Computed values

Task: estimate the LDA result for the (11-20) face of Cd3Se2Te (P3m1) (4.5 Å film).
Answer: CBM depth below vacuum 3.92 eV

Task: estimate the PBE result for the (001) face of NaCl-type lithium fluoride (9.8 Å film).
Answer: CBM depth below vacuum 0.76 eV
As measured, LiF (Fm-3m) has an electron affinity of 1 eV (nanostructure, 15 nm nanocrystalline film on Si(001), not epitaxial, (e).

Task: estimate the PBE+D3(BJ) result for an isolated sheet of α-stannous oxide (P4/nmm) (2 layers).
Answer: CBM depth below vacuum 3.49 eV
As measured, SnO (P4/nmm) has an electron affinity of 3.8 eV (printed film about 4 nm thick, UPS).

Task: estimate the HSEsol result for the (100) face of Pb4SnS4Se (I4mm) (4.3 Å film).
Answer: CBM depth below vacuum 3.07 eV

Q: What does HSE06 give for an isolated sheet of BiSbSe2Te (R-3m) (1 layer) (remark: doubtful)?
A: The CBM depth below vacuum is 4.63 eV.

Task: estimate the PBE result for the (100) face of Ga3PAs2 (Imm2) (5.9 Å film).
Answer: CBM depth below vacuum 4.77 eV

Q: What does PBE give for the (11-20) face of delafossite LaCuO2 (R-3m) (7.7 Å film)?
A: The CBM depth below vacuum is 1.60 eV.

Task: estimate the PBE result for an isolated sheet of Si4H (with F for the outermost H).
Answer: CBM depth below vacuum 5.78 eV

Q: What does LDA give for an isolated sheet of ordered WS0.5Se1.5 (P2_1/m) (2 layers)?
A: The CBM depth below vacuum is 4.24 eV.

Q: What does PBE give for the (11-20) face of Cd2ZnS2Se (P3m1) (4.1 Å film)?
A: The CBM depth below vacuum is 3.81 eV.

Q: What does LDA give for the (10-10) surface of ZrSiC2 (P63mc) (14.2 Å film)?
A: The CBM depth below vacuum is 3.27 eV.

Q: What does optB88-vdW give for a film, in (10-11) orientation, of LN (about 9 Å thick, with S for the outermost O)?
A: The CBM depth below vacuum is 4.54 eV.

Task: estimate the HSE06 result for the (110) face of gallium antimonide-I (8.6 Å film).
Answer: CBM depth below vacuum 3.74 eV
Experimentally, the (110) surface of GaSb (F-43m) has an electron affinity of 4.06 eV (single crystal, (110) face, photoelectric threshold minus gap).

Q: What does SCAN give for the (110) face of ordered YSc0.5In0.5N2 (P4mm) (7.1 Å film)?
A: The CBM depth below vacuum is 2.31 eV.

Task: estimate the HSE06 result for a (10-10) film of AlAs (about 14 Å thick).
Answer: CBM depth below vacuum 3.70 eV

Q: What does LDA give for the (010) face of ordered Cd0.5Zn0.5O (Pmc2_1) (12.0 Å film)?
A: The CBM depth below vacuum is 5.56 eV.

Task: estimate the RPBE result for the (11-20) face of ordered Ga0.5Al0.5N (P3m1) (9.4 Å film).
Answer: CBM depth below vacuum 3.24 eV

Task: estimate the PBEsol result for the S_Cl defect (next to 2 Ti) in a sheet of ZnTiO2Cl2 (1 in 8) (remark: doubtful).
Answer: CBM depth below vacuum 6.88 eV

Q: What does PBE give for the (010) face of InGaAlP3 (Cm) (6.0 Å film)?
A: The CBM depth below vacuum is 4.79 eV.

Task: estimate the MS2 result for the (001) face of calcium iodide (Pnnm) (13.7 Å film).
Answer: CBM depth below vacuum 2.14 eV

Q: What does HSE06@PBE give for the neutral V_Te defect in a sheet of MoSeTe (36-atom cell) (remark: doubtful)?
A: The CBM depth below vacuum is 4.10 eV.

Task: estimate the PBE result for the (100) surface of Ga2Al3As5 (I-4m2) (6.1 Å film).
Answer: CBM depth below vacuum 4.88 eV

Q: What does PBE give for the (010) surface of Ta2O5 (Cmmm) (19.7 Å film)?
A: The CBM depth below vacuum is 4.66 eV.
Measurements on Ta2O5 (phase not stated) find an electron affinity of 3.3 eV.

Task: estimate the LDA result for the (110) face of Pb2SnSe2Te (I4/mmm) (9.2 Å film).
Answer: CBM depth below vacuum 4.07 eV

Q: What does PBE+D3(BJ) give for an isolated sheet of lanthanum oxyiodide (P4/nmm) (2 layers)?
A: The CBM depth below vacuum is 3.18 eV.

Task: estimate the HSE06@PBE result for an isolated sheet of HgGeBrCl5 (remark: doubtful).
Answer: CBM depth below vacuum 4.63 eV

Q: What does PBE+D3(BJ) give for an isolated sheet of WSSe (R3m) (1 layer) (remark: doubtful)?
A: The CBM depth below vacuum is 3.94 eV.

Task: estimate the PBEsol result for the (10-10) face of hexagonal gallium(III) nitride (8.3 Å film).
Answer: CBM depth below vacuum 4.11 eV
Experiment gives it an electron affinity of 4.06 eV ((10-10) face, scanning tunnelling spectroscopy in vacuum).

Task: estimate the r2SCAN+D3(BJ) result for the (110) face of SrCaSbI (P4/mmm) (9.9 Å film).
Answer: CBM depth below vacuum 2.85 eV

Task: estimate the HSE06 result for an isolated sheet of ordered W0.5Mo0.5O3 (Amm2) (2 layers) (remark: doubtful).
Answer: CBM depth below vacuum 9.58 eV

Task: estimate the r2SCAN result for the (001) face of alpha-cristobalite silicon dioxide (5.3 Å film).
Answer: CBM depth below vacuum 4.37 eV
When SiO2 (amorphous) is measured, the electron affinity is 0.9 eV (300 K, approximate).

Q: What does HSE06@PBE give for the (110) face of hafnon (hafnium orthosilicate) (7.0 Å film)?
A: The CBM depth below vacuum is 3.14 eV.